CrO3 (Ama2, #40) (uniaxial [001] strain of -0.75%) was studied in PET-OMAD-S+D3(BJ) (machine-learned potential), where its mean atomic volume equals 13.7 Å3/atom. As measured, unstrained CrO3 (Ama2) has a volume of 14.71 Å³/atom (diffraction).
Within DFT-PBE, rutile SnO2 (P4_2/mnm, #136) (biaxially strained by -2.4% in the (110) plane) is found to have a mean atomic volume of 12.1 Å3/atom. As measured, unstrained SnO2 (P42/mnm) has a volume of 11.91 Å³/atom (diffraction).
Within PET-OMat-S+D3(BJ) (machine-learned potential), Mo2S2SeTe (P3m1, #156) is found to have a mean atomic volume of 19.5 Å3/atom.
Within SevenNet-0 (machine-learned potential), SnTi2PbO6 (P4/mmm, #123) is found to have a mean atomic volume of 12.4 Å3/atom.
CsNaClI (P4/mmm, #123) was studied in LDA+U, where its mean atomic volume equals 40.2 Å3/atom.
Within MACE-MPA-0 (machine-learned potential), HfSnGe2O8 (I-4m2) is found to have a mean atomic volume of 11.9 Å3/atom.
Within PBE+D3(BJ), Al2SeS (R3m) (at 6 GPa) is found to have a mean atomic volume of 20.3 Å3/atom.
Within DFT-PBE, VSi2 (I4/mmm) is found to have a mean atomic volume of 12.8 Å3/atom. As measured, VSi2 (P6422) has a volume of 12.82 Å³/atom (diffraction).
Within DFT-r2SCAN, Nb2LiO4 (Fd-3m, #227) is found to have a mean atomic volume of 11.4 Å3/atom.
NbTi2Zr2N5 (Immm, #71) (biaxially strained by +1.5% in the (100) plane) was studied in vdW-DF-cx, where its mean atomic volume equals 11.0 Å3/atom.
Within DFT-PBE, AlGaSc2O6 (R3, #146) is found to have a mean atomic volume of 10.5 Å3/atom.
Within PBE+U, VScNaO4 (Pmc2_1, #26) is found to have a mean atomic volume of 11.2 Å3/atom.
Within DFT-PBE, CuCo (P2/m, #10) is found to have a mean atomic volume of 11.4 Å3/atom.
Within DFT-PBEsol, Ge-IV (at a pressure of 8 GPa) is found to have a mean atomic volume of 18.9 Å3/atom. In experiments on Ge (Fd-3m) at ambient pressure, the volume is 22.64 Å³/atom (298 K, diffraction).
SnCaS2 (R-3m, #166) was studied in SevenNet-0 (machine-learned potential), where its mean atomic volume equals 24.8 Å3/atom.
Within DFT (LDA), MnV (Pm-3m, #221) is found to have a mean atomic volume of 11.1 Å3/atom. In the lab, it shows a volume of 12.19 Å³/atom (diffraction).